1. Na2CuAs (space group Cmcm): DFT-HSE06 computed least direct gap 1.39 eV
2. ScIn<sub>3</sub>Cl<sub>6</sub> (space group P2<sub>1</sub>/c, monoclinic): r2SCAN+rVV10 density 3.60 g/cm³, energy above competing phases 2 meV/atom, cohesive energy 3.61 eV/atom
3. Lu<sub>2</sub>TaMoC<sub>4</sub> (space group R-3m, rhombohedral): DFT-r2SCAN volume 12.1 Å³ per atom
4. Lu<sub>2</sub>RhIr (space group Fm-3m, cubic): anisotropic Eliashberg theory in PBEsol superconducting temperature by anisotropic Eliashberg theory 0.0 K
5. ordered Mg<sub>0.6</sub>Zn<sub>0.4</sub>O (space group I4/mmm, tetragonal): DFT-r2SCAN electron effective mass 0.31 electron masses
6. Sn (space group Fm-3m): DFT-r2SCAN volume 27.3 Å³ per atom; vs measured: Sn (I41/amd): volume 27.06 Å³/atom (298 K, diffraction)
7. ordered K<sub>0.75</sub>Na<sub>1.25</sub>TiO<sub>3</sub> (space group P1, triclinic): DFT-HSE06 computed band gap 5.50 eV
8. LiNbRhGa (space group F-43m): r2SCAN+rVV10 static dielectric constant 35.9
9. ordered Mg<sub>0.5</sub>Zn<sub>0.5</sub>Te (space group I-42d, tetragonal): DFT-HSE06 computed least direct gap 2.79 eV
10. Pt3CdIn2 (space group P6/mmm): DFT-r2SCAN volume 20.4 Å³ per atom
11. Ge<sub>2</sub>O<sub>3</sub>Te (space group Ima2, orthorhombic): DFT-HSE06 computed band gap 2.95 eV
12. tetragonal YNbO4 (space group I41/a), gap: G0W0: the Bethe-Salpeter equation (on r2SCAN's bands) binding energy of the lowest singlet exciton by the Bethe-Salpeter equation 1.146 eV, separation of the lowest singlet from the first that isn't dark 89 meV, height of the lowest singlet exciton above the lowest triplet 149.4 meV
13. MoTc (space group Pm-3m, cubic): DFT-r2SCAN volume 15.0 Å³ per atom
14. Na<sub>2</sub>SrPb<sub>2</sub>Te<sub>4</sub> (space group R-3m, rhombohedral): DFT-r2SCAN (remark: without LO-TO splitting) highest zone-center phonon 183 cm⁻¹
15. LiH<sub>2</sub>SeI (space group Pmma, orthorhombic): r2SCAN+rVV10 (remark: without LO-TO splitting) highest zone-center phonon 2297 cm⁻¹
16. CsLaZnTe<sub>3</sub> (space group Cmcm, orthorhombic): r2SCAN+rVV10 static dielectric constant 11.0
17. Li2PbGeS4 (space group Cmmm): DFT-r2SCAN formation energy -0.73 eV per atom
18. K<sub>2</sub>ZnSn<sub>2</sub>Se<sub>6</sub> (space group P4/ncc, tetragonal): r2SCAN+rVV10 density 4.37 g/cm³, energy above competing phases 0 meV/atom, cohesive energy 3.28 eV/atom; vs measured: K2ZnSn2Se6 (tetragonal): density 4.366 g/cm³ (X-ray density)
19. LaN<sub>3</sub> (space group C2/m, monoclinic): DFT-PBE magnetic moment 0.00 μB per atom
20. K2PtAs2 (space group Cmcm): r2SCAN+rVV10 computed band gap 0.30 eV
21. CaBeO<sub>2</sub> (space group I-42d, tetragonal): DFT-r2SCAN formation energy -2.91 eV per atom
22. ordered Mg<sub>0.5</sub>Zn<sub>0.5</sub>SnO<sub>3</sub> (space group R3, rhombohedral): DD-r2SCANH with spin-orbit coupling excess of the least direct gap over the band gap by DD-r2SCANH 0.15 eV
23. Ca<sub>5</sub>MgP<sub>4</sub> (space group Pnma, orthorhombic): r2SCAN+rVV10 volume 24.2 Å³ per atom
24. TiAl7B4 (space group P-3m1): r2SCAN, from the optical spectrum plasma energy of the free electrons 6.56 eV